Calculated properties

[SevenNet-l3i5+D3(BJ) (machine-learned potential)] Bi₂Sb₂Se₃Te₃ in C2/m: volume = 30.0 Å³ per atom
[MACE-MPA-0 (machine-learned potential)] ordered In₀.₅Ga₀.₅P in P4̄m2, on the lattice of InGaAs2: bulk modulus = 40 GPa
[DFT-LDA] ordered ZnSe₀.₅Te₀.₅ in P3m1, +4.5% shear strain between [11-20] and [1-100] (remark: doubtful: it includes the strain energy of another functional's geometry): energy relative to the unstrained cell = 3.931 meV/atom
[DFT (PBE)] blue gold (In₂Au): density of states within about 0.2 eV of the Fermi level = 0.351 states/eV per atom, mean Fermi velocity = 11.51 10⁵ m/s, shear modulus (Hill average) = 18.75 GPa, Young's modulus (Hill average) = 50.44 GPa, elastic constant C11 = 77.12 GPa, elastic constant C12 = 42.93 GPa
[DFT (PBEsol)] GaAl3N4 in P3m1, +1.5% biaxial strain in the (0001) plane: volume = 10.9 Å³ per atom
[HSE06 hybrid DFT] B1 YN: calculated smallest direct gap = 1.598 eV [measured: smallest direct gap 1.45 eV (powder, optical absorption edge)]
[LDA (VWN)] AgNi₃Li₃O₈ in R3̄m: density of states within about 0.4 eV of the Fermi level = 0.537 states/eV per atom, spin polarisation near the Fermi level = 41.88 %, largest spin moment on one atom = 0.563 μB
[r2SCAN meta-GGA] Pd₂La in P6/mmm, -1% biaxial strain in the (0001) plane: density of states within about 0.2 eV of the Fermi level = 0.563 states/eV per atom, mean Fermi velocity = 4.542 10⁵ m/s
[DFT (PBEsol)] NaBeSb in P63/mmc, -2.4% biaxial strain in the (0001) plane: lattice constant a = 4.041 Å, lattice constant c = 9.274 Å, density = 3.893 g/cm³, mean distance to the nearest neighbour = 2.652 Å, shortest distance from Na to its first shell of neighbours = 3.289 Å, longest distance from Na to its first shell of neighbours = 3.289 Å [measured: unstrained NaBeSb (Ni2In type, P63/mmc): density 3.71 g/cm³ (directly measured density); unstrained NaBeSb (P63/mmc): a = 4.144, c = 9.32 Å (single crystal, powder and single-crystal diffraction)]
[r2SCAN meta-GGA] Te-I: mean electron mass = 0.10 electron masses [measured: electron mass 0.08 m_e]
[PBE+D3(BJ)] SnPbP₂ in R3m: energy of formation = 0.13 eV per atom
[DFT (PBE)] ZnPbTe₂, freestanding sheet (remark: without LO-TO splitting): top optical phonon = 197 cm⁻¹